Q: What does DFT-PBEsol give for BeGeAs₂ [R3m]?
A: The calculated VBM–CBM gap is 0.00 eV.

Task: estimate the GW (G0W0@PBEsol) result for ellisite (Tl₃AsS₃) (at 4 GPa).
Answer: calculated VBM–CBM gap 0.98 eV

Task: estimate the HSE06@PBE result for ordered ZnTe₀.₂₅Se₀.₇₅ [P4̄3m].
Answer: calculated VBM–CBM gap 1.83 eV

Task: estimate the HSE06@PBE result for alpha-Ga₂O₃ (-0.5% biaxial strain in the (0001) plane).
Answer: calculated VBM–CBM gap 4.06 eV
As measured, unstrained Ga2O3 (α, corundum, R-3c) has a band gap of 5.1 eV.

Q: What does vdW-DF-C09 give for CsCl-type IrAl (at 8 GPa)?
A: The calculated VBM–CBM gap is 0.00 eV.

Task: estimate the DFT-PBEsol result for a sheet of BiOBr.
Answer: calculated VBM–CBM gap 2.35 eV

Task: estimate the DFT-PBE result for Ga₂AlAs₃ [Cm].
Answer: calculated VBM–CBM gap 0.85 eV

Q: What does SCAN give for Hf₂Nb₂TiC₅ [I4mm] (at 8 GPa)?
A: The calculated VBM–CBM gap is 0.00 eV.

Task: estimate the DFT-PBEsol result for ordered Sc₀.₂₅Ga₀.₇₅N [Pm].
Answer: calculated VBM–CBM gap 2.24 eV

Task: estimate the DFT-PBE result for ordered Ga₀.₂₅Sc₀.₇₅N [Pmmm].
Answer: calculated VBM–CBM gap 0.49 eV

Task: estimate the HSE06@PBE result for MoSSe [P3̄m1].
Answer: calculated VBM–CBM gap 1.03 eV
Experimentally, MoSSe (P3m1) has an optical gap of 1.68 eV (film, 1 layer, photoluminescence).

Task: estimate the HSE06@PBE result for Bi₄PO₄Cl [C2/m] (-3% biaxial strain in the (001) plane).
Answer: calculated VBM–CBM gap 0.82 eV